Computed values

| crystal | symmetry | functional | remark | result | experimental value |
|---|---|---|---|---|---|
| Al₂LiO₆Ru | R3 | DFT (r2SCAN) | - | largest atomic moment 1.56 μB; lead of parallel spins over the best other order -32.6 meV per magnetic atom | - |
| Ca₅Ga₂Ni₁₃ | P3̄m1 | r²SCAN+rVV10 | the magnetic order is undecided | largest atomic moment 0.48 μB; magnetisation 0.10 T; size of the spin polarisation at Fermi level 13 %; lead of parallel spins over the best other order 0.0 meV per magnetic atom | - |
| L21 Co₂ScSn | - | DFT (r2SCAN) | - | largest atomic moment 1.31 μB; magnetisation 0.00 T; size of the spin polarisation at Fermi level 0.0 %; lead of parallel spins over the best other order -57 meV per magnetic atom | ordered moment 0.55 μB (for Co, magnetization at 5 K), saturation moment per atom 0.255 μB (at 4.2 or 5 K) |
| Mg₃Mn₄O₈ | R3̄m | r²SCAN+rVV10 | - | largest atomic moment 4.15 μB; magnetisation 0.00 T; lead of parallel spins over the best other order -55 meV per magnetic atom | - |
| C₄Mn₃Sb | C2/m | r²SCAN+rVV10 | - | largest atomic moment 3.66 μB; magnetisation 0.30 T; size of the spin polarisation at Fermi level 93 %; lead of parallel spins over the best other order -160 meV per magnetic atom | - |
| Fe₄LuZr | F4̄3m | DFT (r2SCAN) | - | largest atomic moment 2.51 μB; magnetisation 0.90 T; size of the spin polarisation at Fermi level 5 % | - |
| Th2PaO6 | P-3m1 | DFT (r2SCAN) | - | largest atomic moment 0.77 μB; magnetisation 0.09 T | - |
| BeO₃Re | R3̄c | DFT (r2SCAN) | - | largest atomic moment 1.36 μB; magnetisation 0.00 T; lead of parallel spins over the best other order -230.5 meV per magnetic atom | - |
| AuF₆Ir | P1̄ | DFT (r2SCAN) | - | largest atomic moment 0.60 μB; magnetisation 0.20 T; lead of parallel spins over the best other order 3 meV per magnetic atom | - |
| As₂CrO₇ | P1 | DFT (r2SCAN) | the magnetic order is undecided | largest atomic moment 1.68 μB; magnetisation 0.20 T; lead of parallel spins over the best other order 1 meV per magnetic atom | - |
| AcCoO3 | Pm-3m | r²SCAN+U | - | largest atomic moment 2.03 μB; magnetisation 0.39 T; lead of parallel spins over the best other order 135 meV per magnetic atom | - |
| WRuB | Cmcm | DFT (r2SCAN) | - | largest atomic moment 0.56 μB; magnetisation 0.00 T; size of the spin polarisation at Fermi level 0.0 %; lead of parallel spins over the best other order -4 meV per magnetic atom | - |